Calculated properties

| Compound | Symmetry | Case | Functional | Remark | Result | measured |
|---|---|---|---|---|---|---|
| Na4SnS4 | P-421c | -1% uniaxial strain along [110] | HSE06@PBE | - | computed energy band gap 3.04 eV | unstrained Na4SnS4 (tetragonal, second modification): band gap = 3.25 eV |
| EuFe4Ga4Al4 | I4/mmm | - | PBE+U | - | computed k-mesh bandgap (can be wider than the actual bandgap, values under 0.1 eV given as 0) 0.00 eV | - |
| BiAlO3 | R-3c | - | DFT-r2SCAN | - | V/N 10.8 Å³/atom | - |
| ordered Cu3Sn0.5Si0.5 | Pmm2 | +2.4% strain applied along the [010] axis | DFT-PBEsol | - | distance from Cu to its farthest first-shell neighbor 3.095 Å; mean transverse normal strain -0.840 % | - |
| HfN | P63/mmc | - | DFT (LDA) | doubtful | mean carrier speed at the Fermi energy 4.970 10⁵ m/s | - |
| Ag3Co3Sn2 | R-3m | - | DFT-PBE | - | ρ 9.483 g/cc; average distance from each atom to its closest neighbor 2.586 Å; unit-cell edge length a 4.508 Å; unit cell dimension c 22.02 Å; mean Co-site bond distance (CN = 8) 2.688 Å | - |
| monoclinic ZrO2 | P21/c | - | PET-OMAD-S (machine-learned potential) | - | V/N 11.6 Å³/atom | volume = 11.88 Å³/atom (diffraction) |
| HfSn3O8 | Pm | -0.8% strain applied along the [100] axis | DFT-PBE | - | unit-cell edge length a 5.875 Å; b-axis lattice constant 3.991 Å; unit cell dimension c 9.535 Å; ρ 4.921 g/cc; average distance from each atom to its closest neighbor 1.996 Å; minimum first-shell coordination distance d_min of O 1.929 Å | - |
| Fe13Rh6Pd7 | R-3 | - | DFT-PBE | - | largest on-site spin moment 3.130 Bohr magnetons | - |
| Co6ZrNiGe5 | P-6m2 | - | DFT-PBEsol | - | V/N 12.6 Å³/atom | - |
| AgCuZn2 | P4/mmm | - | DFT (LDA) | - | electronic DOS in a window of about ±0.2 eV centered on the Fermi energy 0.255 states/eV per atom; mean carrier speed at the Fermi energy 11.97 10⁵ m/s | - |
| Ga2Al2N3P | Pm | - | PET-OMat-S (machine-learned potential) | - | V/N 13.3 Å³/atom | - |
| ordered Na0.5Li0.5Ta0.5Nb0.5O3 | R3 | (0001) biaxial strain, ε = +0.75% | HSE06@PBE | - | computed minimum direct band gap 5.047 eV | - |
| Cu2SbBr | R-3m | - | DFT-r2SCAN | - | V/N 19.5 Å³/atom | - |
| Pr3FeGeSi | Pnma | - | DFT-PBE | - | ΔE_f -0.51 eV atom⁻¹ | - |
| ordered Hf0.25Ti0.75O2 | C222 | - | DFT-PBEsol | - | mean electronic dielectric constant ε_∞ 5.988; direction-averaged n(0) 2.447 | - |
| Hf2MoNbO8 | Amm2 | - | DFT-PBEsol | - | V/N 10.4 Å³/atom | - |
| Ge4Si3 | R3m | -3.6% biaxial strain in the (0001) plane | DFT-PBEsol | - | total energy per atom referenced to zero strain 36.81 meV/atom; mean in-plane normal stress in the tension-positive convention -7.766 GPa | - |
| ordered HgS0.5Se0.5 | P3m1 | - | revPBE+D3(BJ) | - | ΔE_f -0.14 eV atom⁻¹ | - |
| AgCu | P3m1 | (11-20) biaxial strain, ε = -1.5% | DFT-r2SCAN | - | unit-cell edge length a 2.750 Å; unit cell dimension c 8.671 Å; ρ 9.867 g/cc; average distance from each atom to its closest neighbor 2.581 Å; minimum first-shell coordination distance d_min of Cu 2.470 Å; distance from Cu to its farthest first-shell neighbor 2.817 Å | unstrained AgCu (amorphous): density = 9.75 g/cm³ (metallic glass) |
| Be3InPSb2 | P-6m2 | - | DFT-PBE | - | V/N 20.0 Å³/atom | - |
| ordered AlP0.25As0.75 | R3m | - | PET-MAD-S 1.6 (machine-learned potential) | - | elastic constant C44 36.25 GPa; Voigt-Reuss-Hill Poisson ratio ν_VRH 0.255; hardness (Vickers, empirical estimate) 6.224 GPa; longitudinal wave velocity of the polycrystalline aggregate 6.088 km/s; transverse elastic wave velocity in the polycrystal 3.490 km/s; Debye temperature Θ_D from the average sound velocity 410.0 K | - |
| ordered Hf0.5Ti0.5VSi2 | Pm | strained +3% in shear between [100] and [010] | DFT-PBE | - | electronic DOS in a window of about ±0.2 eV centered on the Fermi energy 0.626 states/eV per atom | - |
| Bi2FeScO6 | R3 | - | DFT-r2SCAN | - | net magnetic moment μ 0.50 Bohr magnetons per atom | - |
| CuBi | P63/mmc | +2.4% uniaxial strain along [1-100] | DFT-PBEsol | - | mean transverse normal strain -0.809 % | - |
| CoAu2Cu | C2/m | - | RPBE | - | lowest zone-center optical phonon frequency (negative if imaginary) 85.49 cm-1 | - |
| ordered Sn0.5Ge0.25Si0.25O2 | I-4 | - | DFT (LDA) | - | ρ 6.591 g/cc; average distance from each atom to its closest neighbor 1.781 Å; unit-cell edge length a 4.721 Å; unit cell dimension c 10.54 Å; mean Sn-site bond distance (CN = 8) 2.170 Å | - |
| HfTaNb2Si4 | Pmmm | - | WC | - | electronic DOS in a window of about ±0.2 eV centered on the Fermi energy 0.452 states/eV per atom | - |
| wurtzite SiC | - | +3% equibiaxial strain in (0001), other strain components zero | DFT-PBE | - | lowest zone-center optical phonon frequency (negative if imaginary) 257.3 cm-1; mean electronic dielectric constant ε_∞ 7.226 | unstrained SiC (P63mc): electronic permittivity = 6.84 (along c, long-wavelength limit of Cauchy fit to measured indices) |
| YInGa2O6 | P-3m1 | -3% biaxial strain in the (0001) plane | DFT-PBEsol | - | computed energy band gap 2.06 eV | - |
| hcp Cu | - | (11-20) biaxial strain, ε = +2.4% | DFT-PBEsol | - | V/N 11.7 Å³/atom | unstrained Cu (Fm-3m): volume = 11.81 Å³/atom (diffraction) |
| ordered NiSi0.25Ge0.75 | Pm | constrained to the Pt4SiGe3 lattice | DFT-PBEsol | - | average distance from each atom to its closest neighbor 2.421 Å; mean Ni-site bond distance (CN = 10) 2.721 Å | - |